ordered Mg₀.₇₅Zn₀.₂₅O in P6̄m2, No. 187, (0001) in-plane biaxial strain of +1.5% by r2SCAN meta-GGA -> volume per atom 11 Å³ per atom
Mo₂TiNb in Imm2, No. 44 by HSE06 hybrid DFT -> volume per atom 16 Å³ per atom
InIr₂Sr₂Si in P4mm, No. 99 by vdW-DF2 -> volume per atom 26 Å³ per atom
BaAu2AgZn2 in P-3m1 by MACE-MPA-0 (machine-learned potential) -> volume per atom 23 Å³ per atom
Al₂BAs₃ in Imm2, No. 44, (100) in-plane biaxial strain of +1% by DFT (PBEsol) -> volume per atom 20 Å³ per atom
Hf₅Te in C2/m, No. 12 by r2SCAN meta-GGA -> volume per atom 22 Å³ per atom
ZnAu₂SiTe₄ in I4̄2m, No. 121 by r2SCAN meta-GGA -> volume per atom 29 Å³ per atom
TiSn₂S₂Se₄ in P3̄m1, No. 164, (0001) in-plane biaxial strain of +1.5% by rVV10 -> volume per atom 25 Å³ per atom
RuNb₂TiN₂ in Imm2, No. 44 by r2SCAN meta-GGA -> volume per atom 12 Å³ per atom
Ta₃VCN₃ in P3m1, No. 156 by SevenNet-l3i5 (machine-learned potential) -> volume per atom 11 Å³ per atom
AlTe in C2/m, No. 12 by r2SCAN meta-GGA -> volume per atom 25 Å³ per atom
Y6BiO12 in R-3, -0.8% uniaxial strain along [0001] by HSE06 hybrid DFT -> volume per atom 14 Å³ per atom
Rh3Pd3Zn3InGa2 in Cmm2, at 4 GPa by DFT (PBEsol) -> volume per atom 14 Å³ per atom
wurtzite AlN in P6₃mc, No. 186, (112̄0) in-plane biaxial strain of -2.4% by DFT (PBEsol) -> volume per atom 10 Å³ per atom; vs measured: unstrained AlN (P63mc): volume 10.43 Å³/atom (diffraction)
PdAu₂Mg₆ in P3̄m1, No. 164 by r2SCAN meta-GGA -> volume per atom 18 Å³ per atom
Y2Sc4In2PN in I4/mmm by DFT-LDA -> volume per atom 21 Å³ per atom
SnHgAg₂S₂Te₂ in Fmm2, No. 42 by SOGGA -> volume per atom 28 Å³ per atom
Au₆PdCd in I4/mmm, No. 139 by DFT (PBEsol) -> volume per atom 17 Å³ per atom
ordered Ge₀.₂₅Si₀.₇₅ in Pmma, No. 51, under uniaxial strain of -1% in the [100] direction by SevenNet-l3i5 (machine-learned potential) -> volume per atom 21 Å³ per atom
TiTa5C3 in R3 by r²SCAN+SOC -> volume per atom 14 Å³ per atom
Sc₂O₂Se in P3̄m1, No. 164 by AM05 -> volume per atom 14 Å³ per atom
CuAg₂Mg in I4/mmm, No. 139 by r2SCAN meta-GGA -> volume per atom 16 Å³ per atom
AuNiTi₂ in P4mm, No. 99, (100) in-plane biaxial strain of +1.2% by r2SCAN meta-GGA -> volume per atom 15 Å³ per atom
Ta₄SiC₂Sb in P6̄m2, No. 187 by r2SCAN meta-GGA -> volume per atom 15 Å³ per atom